Calculated properties

* Cs2In2(Te4O10)(TeO3)2 [P-1], on the r2SCAN structure: G0W0 from HSE06 calculated band gap E_g 5.59 eV
* MgO [Fm-3m]: optB88-vdW E_f -3.02 eV/atom; vs experiment: formation enthalpy = -601.6 kJ/mol (298 K, microcrystal)
* rutile MnF2: HSE06 hybrid DFT total (electronic + ionic) dielectric constant 7.5
* LaCuOSe [P4/nmm]: B3LYP V/N 19.3 A^3/atom; vs experiment: volume = 18.19 Å³/atom (diffraction)
* Ba2Cu3O4Cl2 [I4/mmm]: BLYP magnetic moment 0.07 Bohr magnetons per atom
* C14 ScFe2: B3LYP cell parameter a 5.141 Å, c lattice constant 8.164 Å; vs experiment: a = 4.953, c = 8.093 Å (C14 MgZn2 type, polycrystal, X-ray diffraction)
* hcp Cd [P63/mmc]: GGA-PBE elastic tensor component C33 40.4 GPa, elastic tensor component C44 11.2 GPa, elastic tensor component C66 18.2 GPa; vs experiment: C33 = 51 GPa (hcp, single crystal), C44 = 18.5 GPa (hcp, single crystal), C66 = 36.5 GPa (hexagonal, single crystal)
* PbFeO(BO3) [Pnma]: r2SCAN+U V/N 12.7 A^3/atom; vs experiment: volume = 12.43 Å³/atom (diffraction)
* NdTe2 [P4/nmm]: DFT-LDA cell parameter a 4.407 Å, c lattice constant 8.938 Å; vs experiment: a = 4.377, c = 9.06 Å (Cu2Sb type)
* brucite (Mg(OH)2): RPBE (remark: it relaxed far from the starting structure) shear modulus of a randomly oriented polycrystal 12.9 GPa, orientation-averaged Young's modulus 31.0 GPa, isotropic Poisson's ratio 0.197, elastic tensor component C11 111 GPa, elastic tensor component C12 30.5 GPa, elastic tensor component C13 1.0 GPa; vs experiment: shear modulus = 35.8 GPa (Brillouin elastic constants), C11 = 156.7 GPa (brucite, trigonal, single crystal, 300 K, Brillouin scattering), C12 = 44.4 GPa (brucite (CdI2-type, trigonal), single crystal, 300 K, Brillouin spectroscopy), C13 = 12 GPa (brucite, trigonal, single crystal, 300 K, Brillouin scattering)
* Nd2Te3 [Pnma], on the r2SCAN+rVV10 structure: r2SCANh (remark: 4f levels left out) calculated smallest valence-to-conduction band separation at the same k-point 0.54 eV; vs experiment: Nd2Te3 (Th3P4 type, I-43d): band gap = 0.6 eV
* Si-I: HSEsol bulk modulus B 101 GPa; vs experiment: bulk modulus = 98.8 GPa (diamond)
* FeGe(OH)6 [P1]: PBE+U bulk modulus B 73 GPa; vs experiment: FeGe(OH)6 (tetragonal stottite, P42/n): bulk modulus = 78.4 GPa (single crystal, 300 K, high-pressure single-crystal X-ray diffraction)
* RhAs3 [Im-3]: vdW-DF2 bulk modulus B 83 GPa; vs experiment: bulk modulus = 130 GPa (skutterudite)
* kesterite Cu2ZnGeSe4: rVV10 V/N 23.1 A^3/atom; vs experiment: Cu2ZnGeSe4 (I-42m): volume = 21.73 Å³/atom (diffraction)
* HgTe [F-43m]: r2SCAN+D3 shear modulus of a randomly oriented polycrystal 13.6 GPa, orientation-averaged Young's modulus 36.8 GPa, isotropic Poisson's ratio 0.356, elastic tensor component C11 52.4 GPa, elastic tensor component C12 37.6 GPa, elastic tensor component C13 37.6 GPa; vs experiment: shear modulus = 14.7 GPa, Young's modulus = 39.4 GPa (290 K, Hill average from single-crystal stiffnesses), Poisson's ratio = 0.344 (isotropic average of measured elastic constants), C11 = 53.86 GPa (single crystal, 290 K, ultrasonic), C12 = 38.1 GPa (zincblende, 290 K)
* orthorhombic SmCrO3: optB86b-vdW V/N 11.2 A^3/atom; vs experiment: SmCrO3 (Pm-3m): volume = 11.50 Å³/atom (diffraction)
* IrS2 [Pnma]: r2SCAN meta-GGA V/N 16.8 A^3/atom; vs experiment: volume = 16.54 Å³/atom (diffraction)
* TiRh3 [Pm-3m]: vdW-DF2 P-wave velocity 5.79 km s⁻¹, transverse speed of sound 3.27 km s⁻¹, Debye temperature 433 K; vs experiment: Debye temperature = 526 K (calorimetric)
* cubic TlI: revPBE+D3 (remark: D3 may have made this false) E_f -0.68 eV/atom; vs experiment: TlI (Cmcm): formation enthalpy = -123.8 kJ/mol (298 K)
* rock-salt UN: vdW-DF3-opt2 E_f -1.49 eV/atom; vs experiment: formation enthalpy = -70.6 kcal/mol, or -1.53 eV/atom (298 K)
* alpha-KYbW2O8: LAK cell parameter a 10.724 Å, lattice parameter b 10.284 Å, c lattice constant 7.598 Å, lattice angle β 131.11 deg
* zinc-blende GaSb [F-43m]: r2SCAN meta-GGA cell parameter a 6.133 Å; vs experiment: a = 6.092 Å (zincblende, 298 K)
* CsLu7Se11 [Cmce]: r2SCAN+rVV10 E_coh 5.38 eV/atom
* CoB [Pnma]: r2SCAN meta-GGA E_f -0.28 eV/atom
* KTaO3 [Pm-3m]: PET-MAD, harmonic, on a structure that the potential relaxed and DFT didn't (remark: without LO-TO splitting) highest Γ-point phonon frequency 489 cm^-1; vs experiment: highest zone-centre phonon = 546 cm⁻¹ (single crystal, 300 K, hyper-Raman scattering)
* Cs2SnP2Se6 [P21/c]: r2SCANh calculated smallest valence-to-conduction band separation at the same k-point 2.87 eV; vs experiment: band gap = 2.06 eV (monoclinic)
* fcc Cs: BEEF-vdW V/N 123.0 A^3/atom; vs experiment: Cs (Im-3m): volume = 110.45 Å³/atom (5 K, diffraction)
* bcc Nb: rVV10 elastic tensor component C33 241 GPa, elastic tensor component C44 26.1 GPa, elastic tensor component C66 26.1 GPa; vs experiment: C44 = 29 GPa (bcc, single crystal, 300 K, adiabatic)
* shandite Co3Sn2S2: MS2 μ_spin(Co) 0.42 μB; vs experiment: ordered moment = 0.32 μB (rhombohedral shandite-type, kagome Co layers, single crystal, for Co, 2 K, bulk magnetization)
* Yb2Ti2O7 [Fd-3m]: optB86b-vdW magnetic moment 0.18 Bohr magnetons per atom
* Ni3Sn4 [C2/m]: HSEsol shear modulus of a randomly oriented polycrystal 60.2 GPa, orientation-averaged Young's modulus 156 GPa, isotropic Poisson's ratio 0.294, elastic tensor component C11 224 GPa, elastic tensor component C12 87.4 GPa, elastic tensor component C13 74.1 GPa; vs experiment: shear modulus = 50 GPa (293 K, from Young's modulus and Poisson's ratio measured in compression), Young's modulus = 133.3 GPa (293 K, static compression test), Poisson's ratio = 0.33 (monoclinic)